| compound | space group | system | functional | computed band gap [eV] | experimental value |
|---|---|---|---|---|---|
| KBiZr2O6 | Pmm2 | +3.6% uniaxial strain along [010] | GLLB-SC | 5.79 | - |
| S4Se4Sn3Zr | P3m1, trigonal | biaxially strained by +2.4% in the (0001) plane | HSEsol | 0.99 | - |
| Cl6Cs3Sc | Fm-3m, cubic | with the lattice vectors of Rb3ScCl6 | AM05 | 4.22 | - |
| hexagonal zinc selenide | - | biaxially strained by +1% in the (0001) plane | HSE06@PBE | 2.12 | unstrained ZnSe (wurtzite, P63mc): band gap = 2.83 eV |
| zirconium tetraiodide | P2/c, monoclinic | - | LDA | 1.64 | - |
| Mo3S4Se2 | - | 2D sheet | HSE06@PBE | 2.24 | - |
| CGeSi2 | I-42d, tetragonal | biaxially strained by +2% in the (001) plane | GW (G0W0@PBE) | 0.73 | - |
| ZnSnO3 | C2/m | - | PBE0@PBE | 3.33 | ZnSnO3 (R-3): band gap = 3.7 eV (powder, optical absorption) |
| fluorite-type silica | - | - | LDA | 1.84 | SiO2 (quartz, P3121): band gap = 9.0 eV (approximate) |
| AlGa2N3 | Imm2, orthorhombic | - | HSE06@PBE | 3.80 | AlGa2N3 (alloy, P63mc): band gap = 4.09 eV (film, photoluminescence peak) |
| Co3GaN | Pm-3m, cubic | - | r2SCAN | 0.00 | - |
| SrAs2O6 | P-31m | at 2 GPa | GW (G0W0@PBE) | 6.29 | - |